hexagonal N1 Ti1 in P-6m2 by r2SCAN+SOC → net moment 0.36 μB/atom
orthorhombic Fe3 Ni6 Pd1 Pt2 in Pmm2, at p = 7.5 GPa by HSE06 → net moment 1.37 μB/atom
Cr8InGa in P4/m by MS-B86bl → net moment 0.00 μB/atom
C15 LaFe2 in Fd-3m by HSE06 → net moment 1.70 μB/atom
C15 ZrFe2 in Fd-3m by r2SCAN → net moment 1.11 μB/atom; vs measured: net moment = 1.15 μB/atom (at 4.2 K, from the saturation magnetisation, on a single crystal)
Ti2Si2O7 in C2/m by vdW-DF → net moment 0.18 μB/atom
orthorhombic Ag2 Ba1 Mn1 O4 in I222 by PBEsol → net moment 0.38 μB/atom
tetragonal Cr1 Ir6 V1 in P4/mmm by OFR2 → net moment 0.19 μB/atom
Zr2IrCo in R-3m by HSE06 → net moment 0.00 μB/atom
cubic Cr1 Rb3 Te4 in I-43m by LDA → net moment 0.12 μB/atom
U2Fe3Sn in P63/mmc by PBEsol (remark: doubtful) → net moment 0.32 μB/atom
tetragonal Fe1 Ge2 Mn1 Y1 in I-4m2, (001)-plane biaxial strain: -0.75% by HISS → net moment 1.21 μB/atom